First-principles data

crystal, space group, case, theory, remark, result, measured
Pd2NbYSe5, No. 12, -, r2SCAN+rVV10, -, volume 21.5 Å^3/atom, -
La2Ba3Sb4, No. 14, -, DFT (r2SCAN), -, calculated density 5.66 g/cm³; E_compound − E_competing phases 37 meV/atom; energy of cohesion 4.07 eV atom⁻¹, -
HgCdSi2P4, I-4, -, r2SCAN+rVV10, -, bulk modulus B0 87 GPa, -
WTi, No. 221, -, DFT (r2SCAN), -, net magnetization 0.00 μ_B/atom, -
Gd2Si2O7, Pnma, -, DFT (r2SCAN), the magnetic order is undecided, maximum local magnetic moment 6.85 μ_B; μ_0M_s 0.00 T; energy by which FM order is favored over the best competing order -1 meV per magnetic atom, -
IrCo, No. 194, (20-21) slab, DFT (r2SCAN), -, surface energy γ 2.47 J/m2, -
Au2YNaAs2, No. 58, (011) slab, r2SCAN+rVV10, -, surface energy γ 0.96 J/m2, -
Au2CuO4, No. 65, -, DFT (r2SCAN), -, theoretical smallest direct gap 0.68 eV, -
Rb2K2ZrPo4, P-42c, -, DFT (r2SCAN), -, net magnetization 0.00 μ_B/atom, -
Ag3O, No. 164, -, DFT (r2SCAN), the magnetic order is undecided, maximum local magnetic moment 0.26 μ_B; μ_0M_s 0.06 T; absolute DOS spin polarization at EF 65 %; energy by which FM order is favored over the best competing order -0.2 meV per magnetic atom, -
Ti2P, Pnma, (210) surface, DFT (r2SCAN), -, surface energy γ 1.96 J/m2, -
BeMoN2, P63mc, (10-11) surface, DFT (r2SCAN), may be polar, surface energy γ 2.64 J/m2, -
BiNbO4, Cc, -, DFT (r2SCAN), -, elastic shear modulus 22 GPa; Young's modulus E 56 GPa, -
8H-SiC, -, -, r2SCANh, -, theoretical Eg 2.71 eV, "band gap 2.86 eV (8H, indirect, exciton gap)"
CuTiSi, No. 62, (013) slab, DFT (r2SCAN), -, WF 4.32 eV, -
GaTlSe2, No. 140, -, DFT (r2SCAN), -, electronic contribution to the dielectric constant from r2SCAN 8.49, "GaTlSe2 (C2/c): electronic permittivity 7.84 (in the basal plane, 300 K, Wemple-DiDomenico fit to the visible and near-infrared index)"
In2FeCoO6, No. 156, -, r2SCAN+U, -, elastic shear modulus 75 GPa; Young's modulus E 198 GPa, -
FeNbGe, No. 62, (013) slab, DFT (r2SCAN), -, WF 4.37 eV, -
Sc2O3, No. 8, -, DFT (r2SCAN), -, formation energy from the elements -3.74 eV atom⁻¹, Sc2O3 (Ia-3): formation enthalpy -1908.7 kJ/mol (298 K)
Si4CF12, I23, -, rev-vdW-DF2, -, calculated density 2.21 g/cm³, -
MgB2O4, No. 15, -, hybrid DFT (HSE06), -, theoretical smallest direct gap 9.05 eV, -
BiW7Hf2, No. 123, (001) slab, DFT (r2SCAN), -, surface energy γ 0.18 J/m2, -
YThAu2AlSn, P-4m2, -, HSEsol, -, volume 24.8 Å^3/atom, -
IrOs4ReSc2B2, No. 127, -, DFT (r2SCAN), -, elastic shear modulus 149 GPa; Young's modulus E 384 GPa, -